Computed values

Within HSE06, Ba3SrSi2S8 (C2, no. 5) is found to have a lowest ω_opt(Γ) (< 0 if imaginary) of 46.59 cm-1.
Within PET-OMat-S (machine-learned potential), Ta2WNbC2 (Pm, no. 6) (remark: without LO-TO splitting) is found to have a highest optical phonon frequency at Γ of 664 cm-1.
HgZn3S2Te2 (P3m1, no. 156) was studied in r2SCAN, where its V/N equals 25.5 A^3/atom.
PrSeF (P4/nmm) was studied in PBEsol, where its net spin moment equals 0.67 μ_B/atom.
ScAlWO6 (P-31c, no. 163) was studied in MACE-MPA-0+D3(BJ) (machine-learned potential), where its elastic stiffness constant C44 equals 103.8 GPa, its Voigt-Reuss-Hill Poisson ratio ν_VRH equals 0.289, its polycrystalline P-wave velocity equals 7.400 km/s, its polycrystalline transverse sound velocity equals 4.032 km/s and its Debye temperature from elastic constants equals 607.5 K.
BaCuAs (P-6m2, no. 187) was studied in AM05 (remark: without LO-TO splitting), where its highest optical phonon frequency at Γ equals 201 cm-1.
NaRhS2 (R-3m, no. 166) was studied in LDA, where its V/N equals 20.5 A^3/atom.
LuZr3 (P-6m2) was studied in r2SCAN (remark: doubtful), where its free-carrier plasma energy in the c direction equals 1.985 eV and its out-of-plane (c-axis) ρλ product equals 37.03 10⁻¹⁶ Ω m².
Sc2RuIn (P4/mmm, no. 123) (at a pressure of 1 GPa) was studied in HSE03, where its V/N equals 19.1 A^3/atom. Measurements on Sc2RuIn (P4/mmm) at ambient pressure find a volume of 19.23 Å³/atom (293 K, diffraction).
Within r2SCAN+SOC, Zr2AlC MAX phase is found to have a V/N of 17.4 A^3/atom.
Within r2SCAN, Cd3Zn3S4Se2 (P3m1, no. 156) is found to have a V/N of 23.5 A^3/atom.
Within PET-OMat-S (machine-learned potential), Sr2CaO3 (P-3m1) (remark: without LO-TO splitting) is found to have a highest optical phonon frequency at Γ of 449 cm-1.
BaCaLi2P2 (P-3m1, no. 164) was studied in PBEsol, where its average electron effective mass equals 0.45 m₀.
Within PBEsol on HSE06 bands with spin–orbit coupling, CuAu-ordered GaAlN2 (shear strain of +2.25% between the [100] and [001] directions) is found to have an electron mobility (directional average, 300 K) of 1092 cm² V⁻¹ s⁻¹ and a μ_h (300 K, directional average) of 64.03 cm² V⁻¹ s⁻¹. Measurements on Al0.5Ga0.5N (alloy, P63mc) find an electron mobility of 74 cm²/(V s) (film, 4.4e+18 carriers per cm³, n-type, Si-In co-doped). Measurements on Al0.5Ga0.5N (alloy, wurtzite, P63mc) find a hole mobility of 2.7 cm²/(V s) (film, 2.2e+17 carriers per cm³, p-type, Mg-doped, on AlN/sapphire template).
Ag2SrI4 (C2/m, no. 12) was studied in LDA, where its enthalpy of formation equals -1.08 eV/atom.
Nb2RhSi2 (P4/mbm) was studied in r2SCAN, where its calculated bandgap equals 0.00 eV.
Within r2SCAN+rVV10, Hf2ZrS3Te3 (P3m1, no. 156) (remark: without LO-TO splitting) is found to have a highest optical phonon frequency at Γ of 302 cm-1.
Hf2VMo2 (R-3m, no. 166) was studied in PET-MAD-S 1.6 (machine-learned potential), where its V/N equals 17.3 A^3/atom.
LaAuAlSi2 (I4mm, no. 107) was studied in HSE06, where its average DOS within approximately ±0.2 eV of the Fermi level equals 0.216 states/eV per atom.
Within PBEsol, MgCd2Zn3Se6 (P3m1, no. 156) (constrained to the MgCd2Zn3S6 lattice) is found to have a lowest ω_opt(Γ) (< 0 if imaginary) of -26.01 cm-1.
rock-salt indium nitride was studied in HSE06, where its calculated bandgap equals 1.05 eV. Experiment gives InN (wurtzite, P63mc) a band gap of 0.7 eV (298 K, approximate).
Within r2SCAN, AlInF4 (C2/c, no. 15) is found to have a lattice parameter a of 13.56 Å, a lattice parameter b of 4.955 Å, a lattice parameter c of 5.135 Å, a crystal density of 4.495 g cm⁻³, a nearest-neighbor distance averaged over all atoms of 1.914 Å and a lattice angle β of the conventional cell of 111.2 deg.
Ni2AlSi (Fm-3m, no. 225) was studied in PBEsol, where its compression modulus equals 197 GPa.
TiSnPtS6 (P3m1, no. 156) was studied in LC-ωPBE, where its calculated bandgap equals 5.38 eV.